Computed values

formula; space group; case; theory; remark; result; measured
CaCl2-type PtO2; -; uniaxially strained by -1.5% along [001]; DFT-HSE06; -; minimum optical phonon frequency ω_min at the Γ point (imaginary modes negative) 186.2 cm⁻¹; -
trigonal In2 N1 Sb1; P3m1; -; DFT-r2SCAN; -; volume 22.8 A^3/atom; -
CO2; R-3m; at 6 GPa; MACE-MPA-0+D3(BJ) (machine-learned potential); without LO-TO splitting; highest Γ-point phonon frequency 2352 cm⁻¹; CO2 (alpha-CO2 (cubic), Pa-3): highest zone-centre phonon 2344 cm⁻¹ (film, 65 K, infrared transmission spectroscopy)
tetragonal intermetallic IrPd3Cu4; P4/mmm; -; BLYP; -; calculated E_g 0.00 eV; -
tetragonal intermetallic LaNiGa3; I4mm; -; DFT-PBEsol; without LO-TO splitting; highest Γ-point phonon frequency 250 cm⁻¹; -
rhombohedral Au1 C4 N4 Rb3; R3c; -; DFT-PBEsol; -; "Hill shear modulus 4.62 GPa; isotropic Young's modulus in the Voigt–Reuss–Hill (VRH) scheme 12.41 GPa; C11 17.16 GPa; C12 7.23 GPa; C13 12.20 GPa"; -
orthorhombic titanium niobium silicide (TiNbSi4); F222; -; DFT (LDA); -; volume 13.8 A^3/atom; -
monoclinic Bi1 S2 Se2 Tl2 Y1; P2/m; -; DFT-PBEsol; -; bulk modulus 46 GPa; -